Simulation summary

1. orthorhombic copper germanate, [001], [100] shear strain component = +3%: OFR2 maximum local spin moment 0.649 Bohr magnetons
2. Zr2Co3NiSi4 (C222): WC (remark: doubtful: the smearing may have much effect on the result) maximum local spin moment 0.000 Bohr magnetons
3. potassium oxopentachloromolybdate(V) (K₂MoOCl₅) (No. 107), uniaxial strain ∥ [100]: -2%: revTPSS maximum local spin moment 0.842 Bohr magnetons
4. Rb₃MnO₄ (rubidium manganese oxide) (No. 121): DFT-PBEsol maximum local spin moment 1.396 Bohr magnetons
5. GdOH (No. 166), (0001) plane strained biaxially by -1.5%: mTASK maximum local spin moment 6.771 Bohr magnetons
6. CrMn₂Br₆ (chromium manganese bromide) (No. 12): rev-vdW-DF2 maximum local spin moment 4.400 Bohr magnetons
7. BeMn₃Te₄ (beryllium manganese telluride) (No. 115), uniaxial strain ∥ [110]: +2.25%: EV93 maximum local spin moment 4.245 Bohr magnetons
8. CsCrS₂O₈ (No. 147): WC maximum local spin moment 2.656 Bohr magnetons, magnetocrystalline anisotropy per atom (positive favours an easy axis over an easy plane) 0.003 meV atom⁻¹, magnetocrystalline anisotropy constant K (K > 0 for an easy axis) 0.032 MJ/m³, orbital magnetic moment μL of the most magnetic species -0.045 Bohr magnetons
9. FeRh2S4 (P-1), on the lattice of FeRh2Se4: DFT-HSE06 maximum local spin moment 3.608 Bohr magnetons
10. sodium manganese dioxide (NaMnO₂) (No. 2), fixed AgMnO₂ cell: TASK maximum local spin moment 3.786 Bohr magnetons; vs experimental value: unstrained NaMnO2 (P-1): ordered moment 2.92 μB (for Mn, neutron powder diffraction)
11. rhombohedral BiFeO3 (R3c), +5.4% shear strain between [1-100] and [11-20]: DFT-PBEsol maximum local spin moment 3.510 Bohr magnetons, E(ε) − E(0) 4.845 meV atom⁻¹, shear stress component 2.391 GPa; vs experimental value: unstrained BiFeO3 (rhombohedrally distorted perovskite, R3c): ordered moment 4.11 μB (single crystal, for Fe)
12. Ca3NiMnO6 (R-3c): DFT-PBEsol (remark: not the ground state) maximum local spin moment 2.590 Bohr magnetons; vs experimental value: ordered moment 2.2 μB (for Mn, neutron powder diffraction)
13. ZrV₂Te₄ (zirconium vanadium telluride) (No. 8): MVS maximum local spin moment 2.560 Bohr magnetons
14. Ag₂Cr₃TaS₈ (silver chromium tantalum sulfide) (No. 166), up-up-down magnetic order: MVS maximum local spin moment 3.029 Bohr magnetons
15. VSe2 (R3m), at 0.5 GPa: MS-B86bl maximum local spin moment 1.083 Bohr magnetons
16. strontium iron niobate (Sr₂FeNbO₆) (No. 12), uniaxial strain ∥ [010]: +1.2%: DFT-HSE06 (remark: not the ground state) maximum local spin moment 4.184 Bohr magnetons, E(ε) − E(0) 1.334 meV atom⁻¹, uniaxial stress (+ tensile, − compressive) 2.872 GPa
17. BaTaRhO₆ (barium tantalum rhodium oxide) (No. 149): DFT (LDA) maximum local spin moment 0.981 Bohr magnetons
18. IrAsO₂F₆ (No. 65): rev-vdW-DF2 maximum local spin moment 1.191 Bohr magnetons
19. Li₃UO₄ (lithium uranium oxide) (No. 139): DFT-HSE06 maximum local spin moment 1.076 Bohr magnetons
20. MnFe₃S₄ (manganese iron sulfide) (No. 111), fixed MnFe₃Se₄ cell: DFT-HSE06 maximum local spin moment 4.152 Bohr magnetons
21. chromium(III) oxide (Cr₂O₃) (No. 71), magnetic ordering: 120° spiral: WC maximum local spin moment 2.682 Bohr magnetons, ΔE relative to the FM-initialised state -55.54 meV per Cr atom; vs experimental value: Cr2O3 (R-3c): ordered moment 2.48 μB (for Cr, spherical neutron polarimetry)
22. C₁₆H₂₈CuN₂O₂ (No. 15): HSE06+D3 maximum local spin moment 0.692 Bohr magnetons
23. Sr2CrNbO6 (C2/m), spins alternating (010) planes: DFT-PBEsol maximum local spin moment 2.512 Bohr magnetons, E − E(FM start) -86.18 meV per Cr atom
24. NiZrGeAs (No. 129): DFT (LDA) maximum local spin moment 0.000 Bohr magnetons
25. SnB₂VO₆ (No. 148): OFR2 maximum local spin moment 0.998 Bohr magnetons
26. KFeF₆ (potassium iron fluoride) (No. 148): vdW-DF-cx maximum local spin moment 2.280 Bohr magnetons
27. RbMgCrI6 (P312): HLE16 maximum local spin moment 3.861 Bohr magnetons
28. CrGaB2O6 (R-3), spins parallel: DSH maximum local spin moment 2.952 Bohr magnetons
29. Cu2BiMnSe4 (I-42m), on the lattice of Cu2InMnSe4: DFT-HSE06 maximum local spin moment 4.213 Bohr magnetons
30. cubic Laves phase PuPt₂: optB86b-vdW+SOC maximum local spin moment 4.677 Bohr magnetons, largest single-atom μ_orb (magnitude) 2.576 Bohr magnetons
31. Pr2Fe2O3Se2 (I4/mmm), -1.5% biaxial strain in the (001) plane: DFT-HSE06 maximum local spin moment 3.256 Bohr magnetons
32. Li₂MnTeO₆ (No. 146), up-up-down magnetic order: DFT-HSE06 maximum local spin moment 2.926 Bohr magnetons, E − E(FM start) 4.526 meV per Mn atom